CaB2O2(OH)4 (C2/c): theory against experiment

Volume: measured: 8.18 Å³/atom (diffraction) | calculated: r2SCAN 8.11 Å³/atom; r2SCAN+rVV10 7.99 Å³/atom
Density: measured: 2.54 g/cm³ (vimsite) | calculated: r2SCAN 2.55 g/cm³; r2SCAN+rVV10 2.58 g/cm³